First-principles data

SrCu2O2 (space group I41/amd) was studied in PET-OMAD-S (machine-learned potential), where its V/N equals 14.2 A^3/atom.
Ga2AlB2Sb5 (space group R3m) was studied in HISS, where its calculated lowest direct band-gap energy E_dir equals 0.469 eV and its hole effective mass mh* harmonically averaged over directions equals 0.168 m_e.
Within r2SCAN+D3(BJ), HfZrSSe2Te (space group P1) is found to have a V/N of 26.6 A^3/atom.
Within SevenNet-0 (machine-learned potential), LuVS4 (space group C2/c) is found to have a bulk modulus K of 73 GPa.
Within DFT-LDA, MnP-type PdSi (space group Pnma) is found to have a density of states within about 0.2 eV of the Fermi energy of 0.272 states/eV per atom.
Within PET-OMAD-S (machine-learned potential), TiAuB (space group Cmcm) is found to have an isotropic shear modulus μ (Hill approximation) of 106.0 GPa, a VRH-averaged elastic modulus E of 268.2 GPa, a Poisson's ratio (Voigt–Reuss–Hill average) of 0.265, a speed of sound (longitudinal, polycrystalline) of 5.372 km s⁻¹, a transverse sound velocity vt of the polycrystalline aggregate of 3.037 km s⁻¹ and a Debye characteristic temperature from elastic data of 435.5 K.
Within r2SCAN meta-GGA, D023 Pd3In is found to have a minimum optical phonon frequency ω_min at the Γ point (imaginary modes negative) of 100.3 cm-1.
PoO2 (space group Fm-3m) (+2% biaxial strain in the (001) plane) was studied in HISS+SOC, where its calculated lowest direct band-gap energy E_dir equals 4.016 eV, its energy difference ΔE with respect to the unstrained lattice equals 13.87 meV atom⁻¹ and its mean in-plane normal stress in the tension-positive convention equals 8.210 GPa.
In3GaAlAs2Sb3 (space group Cm) was studied in DFT (PBEsol), where its bulk modulus K equals 51 GPa.
LaTi2Ga4 (space group I4/mmm) was studied in PET-OMat-S (machine-learned potential), where its bulk modulus K equals 82 GPa.
V6C3N2 (space group C2/m) was studied in PBEsol+DMFT, where its maximum long-time d-shell magnetic moment in the paramagnetic phase equals 0.149 μ_B, its largest instantaneous d-shell moment m_inst equals 1.763 μ_B and its quasiparticle mass enhancement 1/Z equals 1.252.
Within HSE06 hybrid DFT, chalcopyrite CuGaSe2 (+1.6% strain along the [100] axis, no transverse cell relaxation) is found to have a minimum optical phonon frequency ω_min at the Γ point (imaginary modes negative) of 64.20 cm-1.
NbTi2Ru (space group P4/mmm) was studied in DFT (PBEsol), where its bulk modulus K equals 177 GPa.
Within SevenNet-0 (machine-learned potential), Pt5Au (space group P4/mmm) (ε_biax = +1.2% in the (001) plane) (remark: without LO-TO splitting) is found to have a highest-frequency Γ mode without LO–TO splitting of 129 cm-1.
Within DFT (PBEsol), Zn6TiO8 (space group Fm-3m) is found to have a formation energy from the elements of -1.69 eV/atom.
LaAlGa2 (space group P-3m1) was studied in r2SCAN meta-GGA, where its calculated energy gap equals 0.00 eV.
CdAlAsSe (space group R3m) (on the lattice of ZnAlAsSe) was studied in DFT (PBEsol) (remark: without LO-TO splitting), where its highest-frequency Γ mode without LO–TO splitting equals 394 cm-1.
CsRbNaAlH6 (space group F-43m) was studied in PBEsol+D3(BJ), where its electron band mass equals 0.38 m_e.
Na2Sb2STe2Se (space group P1) was studied in r2SCAN meta-GGA, where its volumetric mass density equals 4.405 g/cm^3, its mean nearest-neighbour distance equals 2.721 angstrom, its cell parameter a equals 6.256 angstrom, its b lattice parameter equals 6.285 angstrom, its length of lattice vector c equals 7.416 angstrom and its average distance from the Na site to its 5 nearest neighbors equals 3.140 angstrom.
Within PET-OMat-S (machine-learned potential), BaAgSn (space group P4/nmm) is found to have a minimum optical phonon frequency ω_min at the Γ point (imaginary modes negative) of 31.98 cm-1.
Within PET-OMat-S (machine-learned potential), CaYIr4 (space group F-43m) (ε_biax = +3% in the (001) plane) is found to have a minimum optical phonon frequency ω_min at the Γ point (imaginary modes negative) of 39.51 cm-1.
Within HSE06 hybrid DFT, BaNiSi2 (space group R3m) is found to have a calculated energy gap of 0.00 eV.
Ta2Se (space group P4/nmm) (under uniaxial strain of -2.4% in the [110] direction) was studied in r2SCAN+D3(BJ), where its density of states within about 0.2 eV of the Fermi energy equals 0.610 states/eV per atom, its energy difference ΔE with respect to the unstrained lattice equals 9.643 meV atom⁻¹ and its uniaxial stress σ (positive in tension) equals -6.697 GPa.
Within r2SCAN meta-GGA, BaCuSiGe2 (space group I4mm) is found to have a resistivity ρ at 300 K of 13.4 μΩ cm.
Within MACE-MPA-0 (machine-learned potential), InGa3NP2As (space group Pmm2) (ε_biax = -1.5% in the (001) plane) is found to have a V/N of 19.8 A^3/atom.
Within DFT (PBEsol), Ga3Al2P3Sb2 (space group R3m) is found to have a density of states within about 0.2 eV of the Fermi energy of 0.032 states/eV per atom, an isotropic shear modulus μ (Hill approximation) of 37.56 GPa, a VRH-averaged elastic modulus E of 95.02 GPa, a stiffness matrix element C11 of 121.0 GPa, a stiffness matrix element C12 of 42.99 GPa and a stiffness matrix element C13 of 34.63 GPa.
Within HSE06 hybrid DFT, Sn3NO4F3 (space group R3) (at 5 GPa) (remark: without LO-TO splitting) is found to have a highest-frequency Γ mode without LO–TO splitting of 1442 cm-1.
In the lab, Bi2Ti4O11 (C2/m) shows a volume of 12.24 Å³/atom (diffraction). Within BEEF-vdW, Bi2Ti4O11 (space group C2/m) is found to have a V/N of 12.7 A^3/atom.
Within DFT (PBEsol), BaBiAs (space group P21/m) (on the lattice of BaSbAs) (remark: doubtful) is found to have a density of states within about 0.2 eV of the Fermi energy of 0.356 states/eV per atom.
Within r2SCAN+D3(BJ)-ATM, InGa2AlO6 (space group R-3) (ε_biax = +0.75% in the (0001) plane) (remark: without LO-TO splitting) is found to have a highest-frequency Γ mode without LO–TO splitting of 693 cm-1.
Ca2AuSb (space group Fm-3m) was studied in DFT (PBEsol), where its bulk modulus K equals 51 GPa.
Within GW (G0W0@HSE06), ScInN2 (space group Cmmm) is found to have a calculated energy gap of 2.29 eV.